Simulation summary

* CaMg$_2$Bi$_2$ in P-3m1, temperature: 300, grain: 50: Boltzmann equation in r2SCAN average κ$_L$ at 300 K (BTE, r2SCAN) 4.73 W/m·K, smallest principal value of the lattice thermal conductivity tensor at 300 K from the Boltzmann transport equation with r²SCAN 4.67 W/m·K, ratio of maximum to minimum directional lattice thermal conductivity at 300 K from the Boltzmann transport equation with the r2SCAN functional 1.04, mean relative phonon linewidth at 300 K (BTE, r2SCAN) 1.44 %, relative coherence contribution to the lattice thermal conductivity at 300 K (BTE, r2SCAN) 1.07 %, isotropically averaged lattice contribution to the thermal conductivity for a crystallite size of 50 nm at 300 K (DFT, r2SCAN) 2.2 W/m·K; vs expt.: thermal conductivity 2.9 W/(m K) (polycrystal, 302 K, less the electrons' part)
* thallium(I) metaphosphate in P2$_1$2$_1$2$_1$: DFT (r2SCAN) enthalpy of formation -1.99 eV per atom
* Zr8Tc in R-3: DFT (r2SCAN) enthalpy of formation -0.09 eV per atom
* NpWO$_6$ in P4: r2SCAN+U, with HSE06's ε∞ static k value 36.0